With PBE, we obtain for Tl2WCl6 in Fm-3m, cubic a calculated VBM–CBM gap of 0.00 eV. With revPBE, we obtain for Fe4Co3Ni in P4/mmm a calculated VBM–CBM gap of 0.00 eV. With HSE06@PBE, we obtain for Cs2AgYCl6 in Fm-3m, cubic (+3% [001] uniaxial strain) a calculated VBM–CBM gap of 5.29 eV. With PBE, we obtain for Zn4S3O in Cm, monoclinic (+2.4% (010) biaxial strain) a calculated VBM–CBM gap of 0.53 eV. With GW (G₀W₀@PBE), we obtain for LiZnP in F-43m (+0.5% uniaxial strain along [001]) a calculated VBM–CBM gap of 1.76 eV. Experiment gives unstrained LiZnP (F-43m) a band gap of 2.12 eV (95 K). Calculations on ordered GaP0.8As0.2 in I-4m2, tetragonal with PBE yield a calculated VBM–CBM gap of 1.23 eV. In the lab, GaP0.8As0.2 (alloy, F-43m) shows a band gap of 2.2 eV (300 K). Calculations on ordered AlTa0.5Nb0.5O4 in Cm, monoclinic (+0.75% (001) biaxial strain) with HSE06@PBE yield a calculated VBM–CBM gap of 5.59 eV. With GFN1-xTB (tight binding), we obtain for Si3CGe2 in P3m1 (-1% biaxial strain in the (10-10) plane) a calculated VBM–CBM gap of 0.00 eV. With LDA, we obtain for MnPS3 in C2/m (+2.25% uniaxial strain along [010], other dimensions held) a calculated VBM–CBM gap of 1.07 eV. In the lab, unstrained MnPS3 (monoclinic, C2/m) shows a band gap of 3.0 eV. Calculations on LaLuAl2O6 in P4/mmm, tetragonal (under an applied pressure of 3 GPa) with HSE06@PBE yield a calculated VBM–CBM gap of 4.92 eV. Calculations on ordered RuGe0.5Si0.5 in P2_1, monoclinic (-2.25% [010] uniaxial strain) with HSE06@PBE (remark: doubtful: the gap is so narrow that the bands may be crossed or inverted) yield a calculated VBM–CBM gap of 0.13 eV. When unstrained RuGe0.5Si0.5 (alloy, P213) is measured, the band gap is 0.2 eV (electrical transport). With r2SCAN0, we obtain for Cs2TeSe2 in Cmc2_1, orthorhombic a calculated VBM–CBM gap of 2.37 eV. With PBE, we obtain for Hf3N2O3 in Cmcm, orthorhombic (under an applied pressure of 6 GPa) a calculated VBM–CBM gap of 3.43 eV. With HSE03, we obtain for CaFe2Si4O12 in C2, monoclinic (remark: not the ground state) a calculated VBM–CBM gap of 3.60 eV. Calculations on Sn5Si7 in P3m1, trigonal with HSE06 yield a calculated VBM–CBM gap of 0.35 eV. With LDA (VWN), we obtain for RbBr in Pm-3m, cubic (-2% (001) biaxial strain) a calculated VBM–CBM gap of 4.16 eV. In experiments on unstrained RbBr (NaCl structure, Fm-3m), the band gap is 7.2 eV.